Mg2NCl (R-3m): calculated and measured properties

Lattice constant a
- calculated, r2SCAN: 3.289 Å
- calculated, PBEsol: 3.286 Å
- measured: 3.299 Å (powder X-ray diffraction)

Lattice constant c
- calculated, PBEsol: 17.78 Å
- calculated, r2SCAN: 17.77 Å
- measured: 17.857 Å (powder X-ray diffraction)